DFT results

1. hcp Ag, -0.75% biaxial strain in the (0001) plane: PET-OMat-S (machine-learned potential) volume 17.7 Å³ per atom [measured: unstrained Ag (P63/mmc): volume = 17.81 Å³/atom (diffraction)]
2. BiSbO4 (P-1, triclinic), at 5 GPa: PBEsol lattice constant a 5.510 Å, lattice constant b 7.537 Å, lattice constant c 7.644 Å, density 8.442 g/cm³, mean distance to the nearest neighbour 2.021 Å
3. Hg6S3Se2Te (Cm, monoclinic): PBE (remark: doubtful: it includes the strain energy of another functional's geometry) formation energy -0.17 eV per atom
4. wurtzite SnC: r2SCAN (remark: doubtful) mean electronic relative permittivity 9.129, long-wavelength refractive index (mean over directions) 3.021